Simulation summary

At the DFT-PBEsol level, a 2D slab of TiMo₂S₆ (titanium molybdenum sulfide) shows a cell parameter a of 3.185 Å, a length of lattice vector b of 16.76 Å, a mean nearest-neighbor separation of 2.381 Å and a height difference Δz between the highest and lowest atoms of 3.358 Å.
At the GFN1-xTB (tight binding) level, WMoS4 (P-6m2) (+1.5% biaxial strain in the (0001) plane) (remark: doubtful: it relaxed to a cell whose proportions differ from the given one's by over 8%) shows an electron band mass of 0.80 mₑ.
At the PBE+D3(BJ) level, ordered Mg₀.₂₅Zn₀.₇₅Te (I-42m) shows a calculated energy gap of 1.53 eV. When Mg0.25Zn0.75Te (alloy, F-43m) is measured, the band gap is 2.4 eV (UV-vis-NIR transmittance).
According to DFT-r2SCAN, BaSnS₂ (barium tin sulfide) (P2₁/c) (-1% uniaxial strain along [010]) has an εs of 14.7.
According to DFT-PBE, BaZnNF (P4/nmm) has an εs of 35.1.
According to DFT-PBE, Cs₂RbTaSe₈ (cesium rubidium tantalum selenide) (I-42m) has a reciprocal of the direction-averaged inverse hole effective mass of 1.110 mₑ.
At the DFT-PBEsol level, aluminum nitride (P6₃/mmc) (+1.5% uniaxial strain along [11-20], other dimensions held) shows a lowest zone-centre optic mode frequency (negative when imaginary) of 169.4 cm^-1.
According to PBE+D3(BJ), MoPtS₄ (molybdenum platinum sulfide) (P-6m2) (+1.6% uniaxial strain along [11-20], other dimensions held) has a mean nearest-neighbor separation of 2.418 Å, a minimum distance from S to its nearest neighbors of 2.413 Å and a d_max from S to its first coordination shell of 2.434 Å.
According to DFT-r2SCAN, intermetallic ZrCuHg₂ (F-43m) (+2% biaxial strain in the (001) plane) has a mass density of 12.23 g/cm3, a mean nearest-neighbor separation of 2.907 Å, a minimum distance from Zr to its nearest neighbors of 2.907 Å, a d_max from Zr to its first coordination shell of 2.907 Å and an ε⊥ (normal to the (001) plane) of -3.200 %.
According to DFT (LDA), BeCd₄Zn₃Te₈ (beryllium cadmium zinc telluride) (Pm) (-2% biaxial strain in the (100) plane) has a calculated Eg^dir of 0.940 eV.
At the SCAN level, ruthenium monosilicide (Fm-3m) shows a calculated energy gap of 0.00 eV. Experiment gives RuSi (P213) a band gap of 0.31 eV (activated resistivity).
According to GFN1-xTB (tight binding), Zr2CuSe4 (Fd-3m) (+1% biaxial strain in the (110) plane) has an average volume per atom of 23.5 Å3/atom.
At the DFT-PBEsol level, ordered Sn₀.₂₅Ge₀.₂₅Si₀.₅O₂ (Immm) shows a lowest zone-centre optic mode frequency (negative when imaginary) of 132.4 cm^-1, an ε∞ (isotropic average) of 3.995 and a directionally averaged long-wavelength refractive index of 1.999.
According to DFT-PBE, ordered Mg₀.₇₅Cd₀.₂₅S (Pm-3m) has an average volume per atom of 18.7 Å3/atom.
According to DFT-r2SCAN, Cu₄CrMn₃O₈ (copper chromium manganese oxide) (R-3m) has a magnetic moment of 0.94 μ_B/atom.
According to DFT-PBE, intermetallic Co₄Pd (Immm) has a cell parameter a of 2.586 Å, a length of lattice vector b of 3.533 Å, a c of 13.02 Å, a mass density of 9.549 g/cm3 and a mean nearest-neighbor separation of 2.441 Å.
At the DFT-PBE level, vanadium disilicide (Cmcm) shows a density of electronic states g(E) within roughly 0.2 eV on either side of the Fermi level of 0.556 states/eV per atom.
According to DFT-r2SCAN, ZrSi₂N₄ (Pm) (-1.2% uniaxial strain along [010]) (remark: doubtful: the k-points may have missed a band edge, or a crossing of bands) has an electron band mass of 1.09 mₑ.
At the PET-OMat-S (machine-learned potential) level, Mo₃Ru₃Ge₂Si (P-6) shows a lowest zone-centre optic mode frequency (negative when imaginary) of 55.77 cm^-1.
At the DFT-r2SCAN level, FeNiB2 (I-4m2) shows a magnetic moment of 0.40 μ_B/atom.
At the PW91 level, ordered In₀.₅Al₀.₅N (Cm) (remark: doubtful: it includes the strain energy of another functional's geometry) shows an E_form of -0.62 eV per atom.
At the DFT-PBE level, intermetallic Ag₆ZnIn (P4/mmm) (-1.6% uniaxial strain along [100]) shows a density of electronic states g(E) within roughly 0.2 eV on either side of the Fermi level of 0.297 states/eV per atom, an E(ε) − E(0) of 0.692 meV atom⁻¹ and a uniaxial stress σ (positive in tension) of -0.571 GPa.
At the DFT (LDA) level, Bi2Te3-type diindium tritelluride shows an average volume per atom of 29.4 Å3/atom. Experimentally, In2Te3 (F-43m) has a volume of 35.18 Å³/atom (diffraction).
According to PET-OMat-S (machine-learned potential), ZnNb2Se6 (P42/mnm) has an E_form of -0.48 eV per atom.
According to r2SCAN+rVV10, BaGeBr₄ (P4/nmm) has a reciprocal of the direction-averaged inverse hole effective mass of 1.073 mₑ.
According to rev-vdW-DF2, a 2D slab of ordered NbSe₁.₅Te₀.₅ (+1% biaxial strain in its plane) (remark: doubtful) has a WF of 5.64 eV.
At the PBE+D4 level, GaAlPSb (R3m) shows an average volume per atom of 24.2 Å3/atom.
According to PBE+D3(BJ), In₃B₅N₈ (P3m1) has a density of electronic states g(E) within roughly 0.4 eV on either side of the Fermi level of 0.259 states/eV per atom.
At the DFT-PBE level, HfZrO4 (Pc) (-2.4% uniaxial strain along [001]) shows a calculated energy gap of 3.94 eV.
According to DFT-PBEsol, BiCu₃S₃ (bismuth copper sulfide) (R-3) (-0.8% biaxial strain in the (0001) plane) has a cell parameter a of 6.617 Å, a c of 19.82 Å, a mass density of 6.574 g/cm3, a mean nearest-neighbor separation of 2.387 Å, a minimum distance from Bi to its nearest neighbors of 2.824 Å and a d_max from Bi to its first coordination shell of 2.828 Å. In the lab, unstrained BiCu3S3 (wittichenite, P212121) shows a density of 6.19 g/cm³ (synthetic).
According to DFT-r2SCAN, GeSi5N8 (I-4) (+4.5% biaxial strain in the (100) plane) has an average volume per atom of 10.3 Å3/atom.
According to DFT-PBE, ScSi₂TaO₈ (I-4m2) has a cell parameter a of 6.556 Å, a c of 5.969 Å, a mass density of 5.308 g/cm3 and a mean nearest-neighbor separation of 1.720 Å.